{"compound": "Sn4SbAs2", "space_group": "P1", "method": "r²SCAN", "remark": "doubtful: it includes the strain energy of another functional's geometry", "formation energy [eV per atom]": 0.02}
{"compound": "Co2Ir2CuRu2", "space_group": "Pm, No. 6", "system": "at the lattice parameters of Co2Ni2CuRu2", "method": "HSE12", "magnetic moment [μB per atom]": 0.94}
{"compound": "La6GeTe3S2", "space_group": "C2/m", "method": "r²SCAN", "shortest distance from La to its first shell of neighbours [Å]": 2.992, "longest distance from La to its first shell of neighbours [Å]": 3.286}
{"compound": "MnAu2Ag6", "space_group": "P-1, No. 2", "system": "under uniaxial strain of -1% in the [100] direction", "method": "HISS", "theoretical band gap [eV]": 0.00}
{"compound": "AuCu2Hg", "space_group": "I-4m2, No. 119", "method": "GGA-PBEsol", "formation energy [eV per atom]": 0.04}
{"compound": "Mo2AsP", "space_group": "Pmm2", "method": "r²SCAN", "volume [Å³ per atom]": 15.3}
{"compound": "TlMnBr3", "space_group": "Pm-3m, No. 221", "method": "SCAN", "magnetic moment [μB per atom]": 0.00}
{"compound": "HfVRuNi", "space_group": "P4mm", "method": "SevenNet-l3i5 (machine-learned potential)", "shear modulus (Hill average) [GPa]": 35.24, "Young's modulus (Hill average) [GPa]": 99.54, "elastic constant C11 [GPa]": 234.1, "elastic constant C12 [GPa]": 157.6, "elastic constant C13 [GPa]": 161.6, "elastic constant C33 [GPa]": 280.3}
{"compound": "ordered Al0.5In0.5", "space_group": "Amm2, No. 38", "method": "HSE", "density of states within about 0.4 eV of the Fermi level [states/eV per atom]": 0.410}
{"compound": "Cd2HfTiO6", "space_group": "R3", "system": "+3% uniaxial strain along [0001], other dimensions held", "method": "GGA-PBEsol", "theoretical band gap [eV]": 2.82}
{"compound": "carbon diselenide", "space_group": "Pa-3, No. 205", "system": "P = 3 GPa", "method": "r2SCAN+D3(BJ)", "theoretical band gap [eV]": 2.16}
{"compound": "Hf2FeN", "space_group": "P6_3/mmc, No. 194", "method": "GGA-PBEsol", "lowest optical phonon at the zone centre (negative if imaginary) [cm⁻¹]": 45.91}
{"compound": "W2HfS5Te", "space_group": "Cm, No. 8", "method": "rev-vdW-DF2", "formation energy [eV per atom]": -0.94}
{"compound": "WHfS2Te2", "space_group": "P-3m1, No. 164", "system": "(0001) in-plane biaxial strain of -1%", "method": "r2SCAN+D3(BJ)", "volume [Å³ per atom]": 21.9}
{"compound": "Ti3Si5C8", "space_group": "P3m1, No. 156", "method": "r²SCAN", "lattice constant a [Å]": 3.169, "lattice constant c [Å]": 20.91, "density [g/cm³]": 3.470, "mean distance to the nearest neighbour [Å]": 1.912}
{"compound": "CuAuNiSn2", "space_group": "P3m1, No. 156", "method": "PET-OMat-S (machine-learned potential)", "bulk modulus [GPa]": 101}
{"compound": "pyrite-type SiN2", "system": "ε = +2.4% along [001], all other strain components zero", "method": "HSE", "theoretical band gap [eV]": 6.67}
{"compound": "AgAuS", "space_group": "C2/c, No. 15", "method": "PET-OMat-S+D3(BJ) (machine-learned potential)", "volume [Å³ per atom]": 21.9}
{"compound": "CaTiIrAl", "space_group": "P4/nmm, No. 129", "method": "SCAN+rVV10", "formation energy [eV per atom]": -0.43}
{"compound": "Ag2ZnSnS2Te2", "space_group": "P1, No. 1", "method": "DFT-LDA", "density of states within about 0.4 eV of the Fermi level [states/eV per atom]": 0.347}
{"compound": "CSe", "space_group": "Pnma, No. 62", "method": "MS-PBEl", "remark": "doubtful", "hole mass (harmonic mean over directions) [m_e]": 6.143}
{"compound": "C3H20Cl2N2O5Pt", "space_group": "P-1", "system": "at 2 GPa", "method": "MACE-MPA-0+D3(BJ) (machine-learned potential)", "volume [Å³ per atom]": 8.6, "experiment": "C3H20Cl2N2O5Pt (P-1) at ambient pressure: volume 9.32 Å³/atom (150 K, diffraction)"}
{"compound": "Ag3TeO3F3", "space_group": "R3, No. 146", "method": "r2SCAN+rVV10", "formation energy [eV per atom]": -1.10}
{"compound": "GdAgIn", "space_group": "P-62m", "system": "on the lattice of GdCuIn", "method": "GGA-PBEsol", "mean distance to the nearest neighbour [Å]": 2.828, "mean distance from the Ag site to its 9 nearest neighbours [Å]": 2.888}